Calculated properties

crystal  space group  system  functional  remark  result  lab value
Pd(IO3)2 (palladium iodate)  Pbca  -  HSEsol  -  formation energy -0.28 eV atom⁻¹  -
CsInCl3  I4/m  -  BEEF-vdW  -  V/N 35.2 Å³/atom  -
tetragonal trinickel phosphide  -  -  r2SCAN0  -  total magnetic moment per atom 0.21 μ_B/atom  -
K3Mo10O30  C2/m  -  HSEsol  -  V/N 14.0 Å³/atom  volume = 14.08 Å³/atom (diffraction)
Ruddlesden-Popper Sr2TiO4  I4/mmm  -  PBE+D3  -  formation energy -3.15 eV atom⁻¹  formation enthalpy = -2287.8 kJ/mol (tetragonal, 298 K)
scheelite-type strontium molybdate  -  -  BLYP  the highest of several in any direction  long-wavelength LO phonon frequency ω_LO 867 1/cm  -
BaB6 (barium hexaboride)  Pm-3m  -  r2SCANh  -  computed band gap E_g 0.46 eV  -
Ti3O5(OH)2 (hydrogen trititanate)  C2/m  geometry optimized at the r²SCAN+rVV10 level  CAM-B3LYP  -  computed min. direct gap 8.02 eV  Ti3O5(OH)2 (layered trititanate, C2/m): band gap = 3.65 eV (nanostructure, UV-vis diffuse reflectance)
Lu5Ge3  P63/mcm  -  OFR2  -  V/N 22.3 Å³/atom  -
chalcopyrite cadmium tin arsenide  -  -  vdW-DF3-opt2  -  bulk modulus B_0 51 GPa  -
NaCl-type lanthanum monosulfide  -  -  revPBE+D3  -  C33 226 GPa; C44 20.2 GPa; C66 20.2 GPa  -
KInS2  C2/c  geometry optimized at the r²SCAN+rVV10 level  r2SCAN0  -  computed band gap E_g 4.22 eV  -
zinc-blende ZnSe  F-43m  -  BLYP  -  bulk modulus B_0 48 GPa  bulk modulus = 62.5 GPa
columbite-type nickel niobate  -  -  LAK  -  local spin moment on Ni 1.69 Bohr magnetons  -
B6P (boron subphosphide)  R-3m  r2SCAN-optimized structure  r2SCAN0  -  computed band gap E_g 3.98 eV  band gap = 3.3 eV (300 K, indirect)
K3B6O10Br  R3m  -  DFT (PBEsol)  -  V/N 13.1 Å³/atom  volume = 13.08 Å³/atom (293 K, diffraction)
MnSiO3 (manganese metasilicate)  P21/c  -  r2SCANh  -  G (polycrystalline average) 48.5 GPa; polycrystalline Young's modulus E 121 GPa; orientation-averaged Poisson's ratio 0.248; C11 202 GPa; C12 85.8 GPa; C13 71.2 GPa  -
rock-salt lithium chloride  -  -  r2SCAN+D4  -  a-axis lattice constant 5.092 Å  a = 5.13 Å (cF8)
LiCaAlF6 (LiCAF)  P-31c  -  revPBE  -  a-axis lattice constant 5.156 Å; lattice constant c 9.873 Å  a = 5.008, c = 9.643 Å
rock-salt sodium chloride  -  -  DFT (r2SCAN)  -  V/N 22.0 Å³/atom  volume = 22.43 Å³/atom (298 K, diffraction)
α-NiS  P63/mmc  -  DFT (r2SCAN)  -  bulk modulus B_0 113 GPa  bulk modulus = 156 GPa (NiAs type, diamond-anvil powder XRD)
chalcopyrite ZnGeAs2  I-42d  -  HSE06+D3  -  computed min. direct gap 1.27 eV  band gap = 1.15 eV (chalcopyrite, at Γ)
fluorite-type SrCl2  Fm-3m  -  r2SCAN-L  -  formation energy -2.76 eV atom⁻¹  formation enthalpy = -836 kJ/mol (cubic)
ReB4 (rhenium tetraboride)  P63/mmc  -  RPBE  -  bulk modulus B_0 300 GPa  -